DFT (PBEsol) run on HfIrCu (Cmcm) finished: atomic volume = 16 Å3/atom
r2SCAN meta-GGA run on Ca₄Cu₃AuGa₂ (Cm) finished: atomic volume = 21 Å3/atom
r2SCAN meta-GGA run on PdNi₂InSb (P3m1) finished: atomic volume = 16 Å3/atom
MS0 run on NaZnSH (R-3m) finished: atomic volume = 17 Å3/atom
r2SCAN+D3(BJ)-ATM run on Ga₅PAs₃Sb (Imm2) finished: atomic volume = 23 Å3/atom
mBEEF run on MgHfZrAg (P4mm) finished: atomic volume = 21 Å3/atom
PET-OMat-S (machine-learned potential) run on Ga₆N₂P₂BiSb (P1) finished: atomic volume = 20 Å3/atom
DFT-LDA run on MgAuGa (F-43m) finished: atomic volume = 19 Å3/atom [lab value: MgAuGa (P-62m): volume 17.62 Å³/atom (296 K, diffraction)]
mBEEF run on OsPt5 (Cmmm) finished: atomic volume = 14 Å3/atom
HISS run on CdHg₅Se₂Te₄ (Cm), at 2 GPa finished: atomic volume = 31 Å3/atom
r2SCAN meta-GGA run on Nb₆VAl (Cmmm) finished: atomic volume = 17 Å3/atom
HSE06 hybrid DFT run on K₂SrPb₂Se₄ (C2/m) finished: atomic volume = 34 Å3/atom
HSE06 hybrid DFT run on AuBiS₂ (R3̄m), +0.75% biaxial strain in the (0001) plane finished: atomic volume = 29 Å3/atom
r2SCAN+D3(BJ)-ATM run on MgAgCl₃ (R3̄), +4.5% biaxial strain in the (0001) plane finished: atomic volume = 23 Å3/atom
r2SCAN meta-GGA run on BeZn2Te3 (P3m1), at 0.5 GPa finished: atomic volume = 26 Å3/atom
rev-vdW-DF2 run on silicon(IV) sulfide (P6₃22) finished: atomic volume = 28 Å3/atom [lab value: SiS2 (I-42d): volume 21.34 Å³/atom (diffraction)]